DFT results

compound & space group & system & method & remark & result & lab value \\
\hline
TaNi2Sn & Fm-3m, #225 & - & DFT (PBEsol) & - & formation energy per atom -0.2 eV/atom & - \\
Hf2TiMoN4 & P2/m, #10 & - & HSE06 hybrid DFT & - & density of states within about 0.2 eV of the Fermi energy 0.195 states/eV per atom & - \\
Pb2NH & P-3m1, #164 & - & HISS+SOC & - & softest optical mode frequency at q = 0 (negative if unstable) -374.5 cm-1 & - \\
bismuth pyrostannate & C2/m, #12 & - & r2SCAN+D3(BJ)-ATM & - & conduction-band effective mass 0.58 m0 & - \\
scandium dioxide & C2/m, #12 & - & optB86b-vdW & - & calculated band gap 3.4 eV & - \\
rock-salt lead(II) selenide & - & - & B3LYP & - & calculated band gap 1.1 eV & band gap = 0.26 eV (halite, 298 K) \\
ZrTi4C5 & I4/m, #87 & - & PET-OMAD-S (machine-learned potential) & - & softest optical mode frequency at q = 0 (negative if unstable) 243.7 cm-1 & - \\
ZnGaAlSe3Te & P1, #1 & - & r2SCAN meta-GGA & - & softest optical mode frequency at q = 0 (negative if unstable) 74.39 cm-1; average electronic part of the relative permittivity 6.641; mean long-wavelength refractive index 2.577 & - \\
Rb2PdF2Cl2 & Pmm2, #25 & - & GW (G0W0@PBEsol) & - & calculated direct gap Eg,dir 4.313 eV & - \\
Sr2GaSn & Amm2, #38 & - & DFT (PBEsol) & doubtful & total EPC strength λ 0.225; electron MFP at 300 K 6.415 nm & - \\
Na2CdI4 & I-42m, #121 & - & DFT (PBEsol) & - & hole effective mass (harmonic mean over directions) 1.227 m0; Voigt–Reuss–Hill shear modulus 0.76 GPa; E_VRH 2.11 GPa; elastic constant C11 5.65 GPa; elastic constant C12 3.10 GPa & - \\
VTi2SiC4 & P3m1, #156 & uniaxially strained by -1.5% along [11-20] & r2SCAN meta-GGA & - & V/N 12 A^3/atom & - \\
Ti2NAs & R3m, #160 & - & r2SCAN+SOC & - & V/N 13 A^3/atom & - \\
CsRbSn2O3 & R-3m, #166 & (10-10)-plane biaxial strain: -2.4% & PET-OMAD-S (machine-learned potential) & - & V/N 23 A^3/atom & - \\
PdInSn & Cmmm, #65 & - & PET-MAD-S 1.6 (machine-learned potential) & - & bulk modulus 69 GPa & - \\
Ga2SeTe2 & R-3m, #166 & - & r2SCAN+rVV10 & doubtful: it relaxed to a cell whose proportions differ from the given one's by over 8% & bulk modulus 34 GPa & Ga2SeTe2 (defect zincblende, periodic 2D vacancy structures, F-43m): bulk modulus = 45 GPa (powder, 300 K, high-pressure X-ray diffraction in diamond anvil cell) \\